optB86b-vdW predicts that Ag2TiCrS4 (P2/m) (lattice parameters set to Na2TiCrS4 values) has a net magnetization of 0.50 μB/atom. Stillinger-Weber (force field) predicts that Zn4SSe3 (P3m1) (at 1.5 GPa) has a volume per atom of 21.6 A^3/atom. r2SCAN predicts that ZnB2O4 (C2/c) has a heat of formation of -2.29 eV per atom. GFN1-xTB (tight binding) predicts that 3R-MoS2 (R3m) (remark: doubtful: it relaxed to a cell whose proportions differ from the given one's by over 8%) has a volume per atom of 17.8 A^3/atom. When MoS2 (R3m) is measured, the volume is 17.73 Å³/atom (diffraction). SG4 gives AgAlS2 (P-4m2) a heat of formation of -0.65 eV per atom. HSE06 predicts that SrMgO2 (P4/nmm) (lattice parameters set to BaMgO2 values) has a computed minimum vertical band gap of 4.357 eV. r2SCAN predicts that LaYSc2Ge2O10 (C2) (remark: doubtful: the cell and its end members may not have kept one structure) has a mixing energy relative to LaScGeO5 and YScGeO5 in the C2/c structure of 0.272 meV atom⁻¹. HSE06+D3(BJ) predicts that Sb2Te (P4/nmm) has a volume per atom of 26.8 A^3/atom. r2SCAN gives Ba2FeAg (R3m) a heat of formation of 0.19 eV per atom. HSE06 predicts that CsRbGeBr2Cl2 (I4mm) has a heat of formation of -1.48 eV per atom. r2SCAN gives BaAsF (Cmcm) (biaxially strained by +1% in the (001) plane) a largest F–ligand distance in the first coordination shell of 2.681 Å and a strain along the (001) plane normal of -0.356 %. r2SCAN predicts that AuSn2 (Pnnm) has a volume per atom of 25.3 A^3/atom. Experiment gives AuSn2 (Pbca) a volume of 23.72 Å³/atom (diffraction).